Calculated properties

Task: estimate the HSE06@PBE result for an atomically thin sheet of AgP₂SbSe₆ in C2 (1-layer-thick film).
Answer: ionization potential (IP) 6.0 eV

Task: estimate the DFT (PBEsol) result for MnFe₂ in P-3m1.
Answer: lattice parameter along the a axis 3.926 Å, lattice parameter c 4.807 Å, density 8.626 g/cc, mean nearest-neighbour (NN) spacing 2.392 Å and minimum nearest-neighbour distance 2.389 Å

Task: estimate the PET-OMat-S (machine-learned potential) result for a substitutional C impurity at the N site (next to 3 Mg and 2 Sn) in MgSnN₂ in P-6m2 (site fraction 1/16).
Answer: energy of substitution 3.6 eV

Task: estimate the DFT (PBE) result for a D022 NbAl₃(100) slab in I4/mmm (5.7-Å-thick slab).
Answer: workfunction 4.1 eV

Q: What does DFT (PBEsol) give for SrPb₃S₂Se₂ in R-3m?
A: The lattice parameter along the a axis is 4.267 Å and the lattice parameter c is 41.81 Å.

Q: What does DFT (PBEsol) give for LuN in I4/mmm (biaxially strained by -0.8% in the (001) plane)?
A: The DOS within ~0.4 eV of EF is 0.032 states/eV per atom.

Task: estimate the vdW-DF-cx result for a CsCl-type NiMn(110) slab (8.3-Å-thick slab).
Answer: DOS within ~0.2 eV of EF 0.620 states/eV per atom, DOS spin polarization near EF -20.86 % and highest spin moment of any atom 3.736 μ_B

Task: estimate the DFT (PBEsol) result for a substitutional Ga impurity at the Cu site in CuRh₂S₄ in I4₁/amd (site fraction 1/4) (remark: doubtful).
Answer: DOS within ~0.4 eV of EF 0.303 states/eV per atom

Task: estimate the SCAN result for a substitutional Sb impurity at the Sn site (site 1 of 2) in ordered Sn₀.₇₅Ge₀.₂₅O₂ in Cmmm (site fraction 1/6) (remark: doubtful: it includes the strain energy of another functional's geometry).
Answer: energy of substitution 2.0 eV

Task: estimate the DFT-LDA result for a Nb₂W₃Mo₂(100) slab in C2/m (9.9-Å-thick slab).
Answer: γ_surf 3.5 J/m2

Q: What does DFT (PBEsol) give for a MnCo(11-20) slab in P-6m2 (8.5-Å-thick slab) (remark: doubtful)?
A: The γ_surf is 3.9 J/m2.

In experiments on BP (F-43m), the smallest direct gap is 4.25 eV (film, photo- and electroreflectance).
Task: estimate the HSE06@PBE result for a sheet of BP in P-6m2 (2 layers).
Answer: computed min. direct gap 1.134 eV

Task: estimate the LAK result for Fe substituting for W (next to 6 S) in a sheet of W2MoS4Se2 (25% Fe).
Answer: conduction band minimum below the vacuum level 5.2 eV

Q: What does GLLB-SC give for an atomically thin sheet of ordered W₀.₅Mo₀.₅Se₂ in Pmmn (1-layer-thick film)?
A: The harmonic average of the effective mass of holes over crystal directions is 0.538 m₀.

Q: What does PBE+D3(BJ) give for a substitutional vanadium impurity at the Ti site in TiSnTe₄ in P3m1 (site fraction 1/4)?
A: The lattice parameter along the a axis is 3.918 Å, the lattice parameter c is 12.77 Å, the average bond length at the dopant site (6 nearest neighbors) is 2.761 Å and the relative variation of the volume per atom is -0.746 %.

Q: What does DFT (PBEsol) give for a neutral O vacancy (next to 1 Ti and 1 Zr) in Pb2ZrTiO6 in Amm2 (30-atom cell, from the pure elements) (remark: doubtful: it includes the strain energy of another functional's geometry)?
A: The energy of formation is 5.0 eV.

Q: What does MACE-MPA-0 (machine-learned potential) give for Li₂GaAlO₄ in C2/m (remark: without LO-TO splitting)?
A: The highest-frequency Γ mode without LO–TO splitting is 617 cm^-1.

Task: estimate the PET-OMAD-S (machine-learned potential) result for neutral antisite N on the C sublattice in Hf₂Zr₂CN₃ in P-6m2 (32-atom supercell, referenced to the pure elements).
Answer: energy of formation -2.4 eV

Experiment gives PtGe (Pnma) a = 5.719, b = 3.697, c = 6.084 Å (diffraction, on the paper's own axes).
Task: estimate the DFT (PBE) result for orthorhombic PtGe.
Answer: lattice parameter along the a axis 5.830 Å, b 3.742 Å, lattice parameter c 6.185 Å, density 13.18 g/cc, mean nearest-neighbour (NN) spacing 2.512 Å and minimum nearest-neighbour distance 2.512 Å

Q: What does HSEsol give for CuPt-ordered InP₀.₅As₀.₅?
A: The computed band gap is 0.8 eV.

Q: What does HSE06 hybrid DFT give for the (11-20) surface of Si2GeSn in R3m (4.1 Å film, hydrogen-capped)?
A: The conduction band minimum below the vacuum level is 2.6 eV.

Task: estimate the DFT (PBEsol) result for the (10-10) surface of NiFe in R-3m (5.7 Å film).
Answer: γ_surf 2.7 J/m2

Task: estimate the DFT (PBE) result for an atomically thin sheet of InGaSSe.
Answer: ionization potential (IP) 5.9 eV

Task: estimate the vdW-DF-C09 result for a substitutional As impurity at the Se site (next to 3 Ta) in TaMoSe₄ in P-6m2 (site fraction 1/16).
Answer: DOS within ~0.4 eV of EF 0.393 states/eV per atom